First-principles data

rhombohedral Ra(NO$_3$)$_2$ (radium nitrate) [#166] (no spin) was studied in r²SCAN+rVV10, where its V/N equals 15 Å^3/atom.
Within r²SCAN, orthorhombic RhCu$_3$H (rhodium copper hydride) [#74] is found to have a V/N of 10 Å^3/atom.
Hf3Mo6C8 [P-31m] was studied in r²SCAN, where its V/N equals 12 Å^3/atom.
CaRhSi [Pnma] was studied in r²SCAN, where its V/N equals 18 Å^3/atom.
MgZnBe2Te4 [I-4] was studied in r²SCAN+rVV10, where its V/N equals 26 Å^3/atom.
Within HSE06+D3, orthorhombic TlGaO$_4$H$_2$ [#62] is found to have a V/N of 9 Å^3/atom.
monoclinic K$_3$Co$_{12}$Sn$_2$As$_{34}$ (potassium cobalt tin arsenide) [#12] was studied in r²SCAN, where its V/N equals 17 Å^3/atom.
hexagonal CsDyO$_2$ (cesium dysprosium oxide) [#194] was studied in HSE, where its V/N equals 18 Å^3/atom.
Within r²SCAN+rVV10, monoclinic WMoO$_6$ (tungsten molybdenum oxide) [#4] is found to have a V/N of 13 Å^3/atom.
Within r²SCAN+rVV10, Zr3Si3TeSe2 [Pmmn] is found to have a V/N of 20 Å^3/atom.
NaTbS2 [R-3m] was studied in r²SCAN, where its V/N equals 23 Å^3/atom.
Experimentally, BaSi2O5 (Pnma) has a volume of 15.05 Å³/atom (diffraction). Within r²SCAN, low-barium disilicate is found to have a V/N of 15 Å^3/atom.
RbHf3TiN5 [R3m] was studied in GGA-PBEsol, where its V/N equals 13 Å^3/atom.
Within GGA-PBEsol, LaHf2N3 [P-3m1] is found to have a V/N of 13 Å^3/atom.
Experiment gives TiO2 (P42/mnm) a volume of 10.39 Å³/atom (300 K, diffraction). Within r²SCAN+U+rVV10, titanium dioxide-II [#60] is found to have a V/N of 10 Å^3/atom.
monoclinic RbBi$_3$O$_5$ (rubidium bismuth oxide) [#14] was studied in r²SCAN, where its V/N equals 20 Å^3/atom.